crystal	symmetry	case	lab value	functional	remark	result
zinc-blende GaN	F-43m	+2.4% biaxial strain in the (110) plane	unstrained GaN (zinc blende, F-43m): electronic permittivity = 5.35 (single crystal, 300 K); unstrained GaN (zincblende, F-43m): refractive index = 2.5 (at 413 nm)	PBEsol	-	lowest optical phonon at the zone centre (negative if imaginary) 489.5 cm⁻¹; mean electronic relative permittivity 6.236; long-wavelength refractive index (mean over directions) 2.497
ZnPt2In	Pmm2	-	-	PET-OMat-S (machine-learned potential)	-	volume 16.5 Å³ per atom
TeO2	Fdd2	(001)-plane biaxial strain: +1%	TeO2 (P41212): highest zone-centre phonon = 786 cm⁻¹ (at 85 K, by Raman scattering, on a single crystal)	PBEsol	without LO-TO splitting	highest zone-center phonon frequency 704 cm⁻¹
Y3ScGe4	Cm	-	-	AM05	-	formation energy -0.92 eV per atom